r2SCAN+D4 gives isokite (MgCaPO4F) a frequency of the lowest Γ-point optical mode (negative values denote imaginary frequencies) of 41.23 cm-1, a mean electronic dielectric constant ε∞ of 2.630 and a mean long-wavelength refractive index of 1.622. In experiments on it, the refractive index is 1.594 (isokite, at 589 nm, monoclinic).

PBEsol gives Co2NbZr2 in Immm a ΘD (elastic) of 313.0 K.

HSE06 predicts that MgY3O in Pmmm has a DOS near EF (about ±0.2 eV) of 0.543 states/eV per atom, a G_Hill of 37.42 GPa, an E_Hill of 93.24 GPa, an isotropic Poisson ratio (VRH) of 0.246, a vL (polycrystal) of 5.050 km s⁻¹ and a polycrystalline shear wave velocity of 2.932 km s⁻¹.

PBEsol gives Au2SrBa4S7O in Cm a volume of 25.4 Å^3/atom.

HSE06 predicts that Pt7Sb in Fm-3m has a calculated E_gap of 0.00 eV.

GAM predicts that Tl2MgCaCl6 in R-3 has a mean electronic dielectric constant ε∞ of 3.229, a mean long-wavelength refractive index of 1.797 and a Δn (ne − no) of -0.018.

TM predicts that D022 TaPd3 in I4/mmm (-1.5% biaxial strain in the (001) plane) has a volume of 14.8 Å^3/atom. Experiment gives unstrained TaPd3 (I4/mmm) a volume of 15.01 Å³/atom (diffraction).

PBEsol predicts that BaPt2Zn2 in I4/mmm (at 1 GPa) has a DOS near EF (about ±0.2 eV) of 0.379 states/eV per atom.